First-principles data

Formula; Symmetry; System; Functional; Remark; Result; observed
cubic Laves phase LaPt₂; -; -; DFT-LDA; -; mean atomic volume 19.0 Å3/atom; volume = 19.43 Å³/atom (diffraction)
NbTiN; P3m1, #156; -; PET-OMat-S (machine-learned potential); -; mean atomic volume 13.2 Å3/atom; -
Ga₂La; P6/mmm, #191; -; DFT (PBE); -; "DOS within ~0.2 eV of EF 0.502 states/eV per atom; mean carrier speed at the Fermi energy 5.157 10⁵ m/s"; -
Al₃Mo₂; I4/mmm, #139; -; DFT (PBEsol); -; "elastic stiffness constant C33 262.5 GPa; elastic stiffness constant C44 101.1 GPa; VRH Poisson's ratio 0.313"; -
NbMo₃N₄; P4/mmm, #123; -; r2SCAN meta-GGA; -; E_f -0.35 eV per atom; -
B2AsSb; R3m; +1.5% biaxial strain in the (11-20) plane; DFT (PBEsol); -; εzz (z normal to the (112̄0) plane) -0.484 %; -
rutile SnO₂; -; ε_biax = -1.5% in the (001) plane; rigid-ion Morse (force field); -; "energy relative to the unstrained structure 7.003 meV atom⁻¹; mean biaxial stress (tension positive) -6.400 GPa"; -
hcp Y; -; ε_biax = +0.5% in the (0001) plane; DFT (PBEsol); without LO-TO splitting; highest phonon wavenumber at q = 0 (without LO–TO splitting) 156 cm-1; -
Be₂MgP₂; P3̄m1, #164; -; PET-MAD-S 1.6 (machine-learned potential); -; mean atomic volume 14.4 Å3/atom; -
face-centered cubic Sr; -; -; DFT (PBE); -; mean atomic volume 54.7 Å3/atom; volume = 56.32 Å³/atom (diffraction)
KSe₃Br; R3m, #160; -; SCAN; doubtful; hole eff. mass (directional harmonic avg.) 2.096 m₀; -
ordered Cd₀.₅Zn₀.₅S; P6₃mc, #186; -; DFT (PBEsol); -; "density 4.582 g/cm^3; mean NN distance 2.371 angstrom; lattice parameter a 3.941 angstrom; mean Cd-site bond distance (CN = 4) 2.492 angstrom"; -